hcp Ru (P63/mmc), +1.5% uniaxial strain along [11-20], other dimensions held; OFR2; calculated band gap 0.00 eV [experiment: unstrained Ru (P63/mmc): band gap 0 eV (a metal, no gap)]
Y6PdIn2 (#189), shear strain of +2.4% between the [1-100] and [11-20] directions; GGA-PBEsol; calculated band gap 0.00 eV
SrCaPd2CuGe3 (#1); PBEsol+DMFT; calculated band gap 0.00 eV
ZrMnIr (#74), (001) in-plane biaxial strain of -0.75%; r²SCAN; calculated band gap 0.00 eV